- Rb2Ni2USe4 (P-1): HSE06 theoretical band gap 1.6 eV
- CuScTe2 (P2/m): HSE06 theoretical band gap 0.4 eV
- C14H14BrFO (P1): HSE06 theoretical band gap 4.3 eV
- Cs3PaS8 (I-42m): HSE06 theoretical band gap 2.8 eV
- HfFeAs (P4/nmm): r²SCAN theoretical band gap 0.0 eV
- Cs2Rb3AuP2 (P63/mmc): HSE06 theoretical band gap 0.9 eV
- K3Sr2PaO6 (C2/m): HSE06 theoretical band gap 5.4 eV
- xenotime yttrium phosphate (I41/amd): GW (G₀W₀@r2SCAN) theoretical band gap 9.2 eV [measured: optical gap 8.55 eV (powder, 7 K, exciton peak in VUV luminescence excitation spectrum)]
- K4ScNp3S8 (R-3m): r2SCAN+rVV10 theoretical band gap 0.3 eV
- TiNbO4(OH) (Pnma): HSE06 theoretical band gap 4.6 eV
- Cu6CoO8 (Fm-3m): r2SCAN+U theoretical band gap 0.0 eV
- Y2Rh2In3 (C2/m): r²SCAN theoretical band gap 0.0 eV